Computed values

formula  space group  case  method  remark  result  lab value
Na2CdI4  I-42m  -  PBEsol  -  formation energy from the elements -1.08 eV/atom  -
CGeSi6  Cm  -  PBEsol  without LO-TO splitting  highest optical phonon frequency at Γ 728 1/cm  -
BaGaSiSrZn2  P3m1  lattice fixed to that of BaSrZn2SiSn  WC  -  density of states within about 0.2 eV of the Fermi energy 0.692 states/eV per atom  -
sodium tellurate  I4/mmm  -  mBEEF  -  formation energy from the elements -1.57 eV/atom  Na2TeO4 (phase not stated): formation enthalpy -1270.7 kJ/mol (298 K)
AuIn2  Fm-3m  -  r2SCAN  -  volume per atom 23.7 Å³/atom  volume 22.91 Å³/atom (diffraction)
Hf2Pt3Al  R-3m  -  r2SCAN  -  theoretical energy band gap 0.00 eV  -
BeSSe4Zn4  R3m  -  PBEsol  -  lowest zone-center optical phonon frequency (negative if imaginary) 40.91 1/cm  -
IrLiPSc  F-43m  -  MS2  -  formation energy from the elements -0.68 eV/atom  -
barium orthovanadate  R-3m  uniaxial strain ∥ [1-100]: +1.5%, transverse dimensions constant  PBE0  -  theoretical minimum direct energy gap 6.300 eV  unstrained Ba3V2O8 (rhombohedral, R-3m): optical gap 4.0 eV (fundamental absorption boundary, optical absorption)
AuGaZr2  I4/mmm  -  PET-OMat-S (machine-learned potential)  -  formation energy from the elements -0.52 eV/atom  -
ScSn  Cmcm  -  LDA  -  volume per atom 22.2 Å³/atom  -
Cu2Pt3  P-3m1  -  LAK  -  volume per atom 15.7 Å³/atom  -
AuInSc2  P4/mmm  under an applied pressure of 1 GPa  r2SCAN  -  volume per atom 20.7 Å³/atom  -
B1 cadmium oxide  -  -2.25% equibiaxial strain in (110)  mBEEF  doubtful: the gap is so narrow that the bands may be crossed or inverted  theoretical energy band gap 0.05 eV  CdO (Fm-3m): optical gap 2.3 eV (undoped)
Ba2H8PdPt  C2/m  -  PBEsol  -  polycrystalline shear wave velocity 1.526 km s⁻¹; elastic Debye temperature θ_D 213.5 K  -
C2Ge3Sn  Cm  under an applied pressure of 2 GPa  PBEsol+SOC  -  theoretical energy band gap 0.00 eV  -